Computed values

According to DFT-PBEsol, Ti2Cd (I4/mmm) has a D(E) averaged from about 0.4 eV below to about 0.4 eV above E_F of 0.776 states/eV per atom. At the PET-OMat-S (machine-learned potential) level, HfTiInAl (P4mm, No. 99) shows a heat of formation of -0.27 eV/atom. At the DFT-PBEsol level, Y6HfTiO2 (P4/mmm, No. 123) ((1,1) superlattice) shows a volume of 21.2 Å3/atom. When GeS2 (amorphous) is measured, the shear modulus is 8.9 GPa and the Young's modulus is 20 GPa. According to PET-OMat-S (machine-learned potential), germanium disulfide (GeS2) (I-42d, No. 122) has a polycrystalline shear modulus in the Voigt-Reuss-Hill approximation of 15.10 GPa, a Hill Young's modulus E_H of 36.56 GPa, a C11 of 41.46 GPa, a C12 of 2.46 GPa, a C13 of 17.28 GPa and a C33 of 33.80 GPa. According to DFT-PBEsol, La2SeSF2 (P2_1/m, No. 11) ((2,2) superlattice) has a volume of 19.2 Å3/atom. According to DFT-r2SCAN, Co2TeSeS2 (P21) (2 + 2 superlattice) (remark: doubtful: the cells may be in different spin or electronic states, so their differences needn't come from the stated change) has a mean separation ⟨d⟩ between tellurium and its 4 closest neighbors of 2.513 Å. At the PET-OMat-S (machine-learned potential) level, TaNbMn2Fe2 (Pmma, No. 51) ((2,2) superlattice) shows a volume of 13.0 Å3/atom. According to DFT-HSE06, BaSrO2 (P-3m1, No. 164) ((2,2) superlattice) has a crystallographic density D_x of 5.731 g/cm^3, an average distance from each atom to its closest neighbor of 2.642 Å, a unit cell dimension a of 3.661 Å, a lattice constant c of 12.83 Å, a mean separation ⟨d⟩ between barium and its 6 closest neighbors of 2.695 Å and a mean separation ⟨d⟩ between strontium and its 6 closest neighbors of 2.612 Å. At the DFT-r2SCAN level, LiAu2 (Fd-3m, No. 227) shows a crystallographic density D_x of 11.57 g/cm^3, an average distance from each atom to its closest neighbor of 2.887 Å, a unit cell dimension a of 7.721 Å and a mean separation ⟨d⟩ between gold and its 6 closest neighbors of 2.730 Å. According to DD-RSH-CAM, Bi2VSbO8 (P2/c) (2 + 2 superlattice) has a calculated band gap of 4.31 eV. According to HSEsol, MgAsP (I2_12_12_1, No. 24) ((1,1) superlattice) has a directionally averaged hole effective mass (harmonic mean) of 0.325 m_e. According to DFT-PBEsol, BaCuSb (P6_3/mmc, No. 194) has a C44 of 31.22 GPa, a Poisson's ratio from the Hill-averaged bulk and shear moduli of 0.241, a longitudinal wave velocity of the polycrystalline aggregate of 3.810 km s⁻¹, a polycrystalline shear wave velocity of 2.224 km s⁻¹ and a Debye temperature from elastic constants of 241.7 K. According to rev-vdW-DF2, an atomically thin sheet of HfBiTe (bilayer, 0° twist, Te atop Te) has a D(E) averaged from about 0.2 eV below to about 0.2 eV above E_F of 0.452 states/eV per atom and a binding energy per unit area between the two layers of 0.440 J/m^2. At the PET-OMat-S (machine-learned potential) level, LiSmTe2 (R-3m, No. 166) shows a volume of 29.9 Å3/atom. At the DFT-PBEsol level, FePtCo2Mn4Pd4 (P1, No. 1) ((2,2) superlattice) (remark: not the ground state) shows a mean separation ⟨d⟩ between palladium and its 12 closest neighbors of 2.691 Å. At the PET-OMat-S (machine-learned potential) level, WIr2Pt2 (P4/m, No. 83) ((1,1) superlattice) shows a polycrystalline shear modulus in the Voigt-Reuss-Hill approximation of 144.4 GPa, a Hill Young's modulus E_H of 374.7 GPa, a Poisson's ratio from the Hill-averaged bulk and shear moduli of 0.297, a longitudinal wave velocity of the polycrystalline aggregate of 4.878 km s⁻¹, a polycrystalline shear wave velocity of 2.622 km s⁻¹ and a Debye temperature from elastic constants of 352.2 K. At the v2-sregTM level, niobium diselenide (NbSe2) (R3m, No. 160) shows a D(E) averaged from about 0.4 eV below to about 0.4 eV above E_F of 0.619 states/eV per atom. At the DFT-r2SCAN level, NbMoN2 (P6_3/mmc, No. 194) shows a volume of 10.4 Å3/atom. At the TPSS level, chalcopyrite magnesium silicon arsenide (remark: doubtful: it includes the strain energy of another functional's geometry) shows a heat of formation of -0.34 eV/atom. When LuCuSi (P63/mmc) is measured, the volume is 17.33 Å³/atom (diffraction). According to DFT-PBEsol, LuCuSi (P6_3/mmc, No. 194) has a volume of 17.0 Å3/atom. According to DFT-PBEsol, scheelite-type CaMoO4 (I41/a) (remark: doubtful) has a directionally averaged hole effective mass (harmonic mean) of 2.107 m_e. According to DFT (LDA), VCoSi (P6_3/mmc, No. 194) has a calculated band gap of 0.00 eV. At the DFT-r2SCAN level, HfZrGa2Sn4 (Cmme, No. 67) ((2,2) superlattice) shows a volume of 21.5 Å3/atom. At the WC level, MgTaPtAu (P4mm, No. 99) ((1,1) superlattice) shows a D(E) averaged from about 0.4 eV below to about 0.4 eV above E_F of 0.551 states/eV per atom. According to mTASK, an atomically thin sheet of scandium(III) selenide (Sc2Se3) (bilayer, 0° twist, Se atop Se) has an electron affinity (EA) of 4.31 eV. According to DFT-r2SCAN, CrMnAsP (Pm) (1 + 1 superlattice) has a D(E) averaged from about 0.4 eV below to about 0.4 eV above E_F of 0.403 states/eV per atom, a spin polarization P close to the Fermi level of -44.67 % and a highest spin magnetic moment among all atomic sites of 2.576 μB. According to DFT-PBEsol, ZrNi2Si2 (I4/mmm, No. 139) has a heat of formation of -0.90 eV/atom. As measured, FeCo2Si (Fm-3m) has a saturation moment per atom of 1.5 μB (Heusler L2_1, low temperature magnetometry). According to DFT (LDA), FeCo2Si (Fm-3m, No. 225) has a net magnetization of 1.22 Bohr magnetons per atom. According to DFT-PBEsol, Ir3PtCoNi (Pc, No. 7) ((2,2) superlattice) has a mean separation ⟨d⟩ between nickel and its 12 closest neighbors of 2.596 Å and a mean separation ⟨d⟩ between cobalt and its 12 closest neighbors of 2.591 Å. At the DFT-r2SCAN level, SnGeO4 (P-42_1m, No. 113) ((2,2) superlattice) shows a K_0 of 226 GPa. At the mTASK level, AgInS2 (R3m) shows a D(E) averaged from about 0.4 eV below to about 0.4 eV above E_F of 0.106 states/eV per atom. At the PET-OMat-S (machine-learned potential) level, FeCoRuGe (P3m1) (3 + 3 superlattice) shows a polycrystalline shear modulus in the Voigt-Reuss-Hill approximation of 71.81 GPa, a Hill Young's modulus E_H of 191.9 GPa, a Poisson's ratio from the Hill-averaged bulk and shear moduli of 0.336, a longitudinal wave velocity of the polycrystalline aggregate of 5.563 km s⁻¹, a polycrystalline shear wave velocity of 2.763 km s⁻¹ and a Debye temperature from elastic constants of 395.4 K.